First-principles data

According to optB88-vdW, rhombohedral AlMo$_3$ (R$\bar{3}$m) has a calculated band gap of 0.00 eV. When AlMo3 (Pm-3n) is measured, the band gap is 0 eV (a metal, no gap).